Simulation summary

When scandium-site zirconium in ScInGe2O7 [C2, No. 5] (on 1 of 4 sublattice sites) is calculated with SevenNet-l3i5 (machine-learned potential), the substitution energy is 0.35 eV.

When Rb3RhH6(110) [Fm-3m, No. 225] (thickness t = 6.1 Å) is calculated with MS0, the surface energy is 0.31 J m-2.

When La2BiSn3O6Br3 [Cm, No. 8] is calculated with r2SCAN, the volume per atom is 19.9 Å3/atom.

When NbSe2Br2 [C2/m] is calculated with HSE06+D3, the unit-cell edge length a is 6.641 Å, the length of lattice vector b is 11.62 Å, the cell parameter along the c axis is 7.305 Å, the ρ_calc is 5.216 g/cm^3, the mean NN distance is 2.523 Å and the β (conventional cell) is 112.0 °. As measured, it has a = 6.662, b = 11.677, c = 7.083 Å (293 K, X-ray diffraction, on the paper's own axes).

We ran HSE06 on Be2La2O5 [C2/c, No. 15] and found that its calculated widest gap in the density of states around E_F is 5.667 eV and its calculated energy of the lowest unoccupied state relative to the highest occupied state is 5.667 eV.

When TaPO5 [P4/nmm, No. 129] is calculated with HSE06, the calculated bandgap energy is 5.43 eV.

When nickel-site copper (site 1 of 3) in CrNi7 [P-6m2, No. 187] (on 1 of 21 sublattice sites) is calculated with HSE06, the density of states within about 0.4 eV of the Fermi energy is 0.383 states/eV per atom, the spin polarization P close to the Fermi level is -13.08 % and the largest local magnetic moment (spin contribution) is 3.229 μ_B.

When a neutral native phosphorus interstitial in Ga3P2As [C2/m, No. 12] (36-site supercell, all Δμ = 0 relative to the elemental phases) is calculated with HSE06 (remark: doubtful: it includes the strain energy of another functional's geometry), the formation enthalpy is 3.33 eV.

When SrCoSeO6(11-20) [P312, No. 149] (thickness t = 9.7 Å) is calculated with HISS, the largest local magnetic moment (spin contribution) is 1.853 μ_B.

We ran MGGAC on the (110) surface of Mg3La4Y [P4/mmm] (13.6 Å film) and found that its vacuum work function is 3.06 eV.

We ran HSE06 on lithium-site sodium in LiBaBO3 [P2_1/c, No. 14] (on 1 of 4 sublattice sites) and found that its unit-cell edge length a is 6.624 Å, its length of lattice vector b is 7.143 Å, its cell parameter along the c axis is 7.681 Å, its average nearest-neighbor distance at the 5-coordinate dopant site is 2.252 Å and its relative change in volume per atom is 3.695 %.

When a neutral H interstitial in rock-salt LaSb [Fm-3m] (32-atom cell) is calculated with optB88-vdW, the density of states within about 0.4 eV of the Fermi energy is 0.319 states/eV per atom.

When Rb2PbO3(100) [Pnma, No. 62] (thickness t = 9.1 Å) is calculated with HSE06, the valence band maximum below the vacuum level is 4.94 eV.

When Y2SiS [I4_1/amd, No. 141] is calculated with PET-OMAD-S (machine-learned potential), the B_0 is 77 GPa.

We ran TASK on Fr4Na3AgS4 [C2/m] (remark: doubtful) and found that its m_h* (harmonic average over directions) is 1.545 m_e.

We ran PBEsol on CrPd4Au4(100) [I4/mmm, No. 139] (thickness t = 8.4 Å) (remark: not the ground state) and found that its density of states within about 0.2 eV of the Fermi energy is 0.891 states/eV per atom, its spin polarization P close to the Fermi level is 43.33 % and its largest local magnetic moment (spin contribution) is 3.089 μ_B.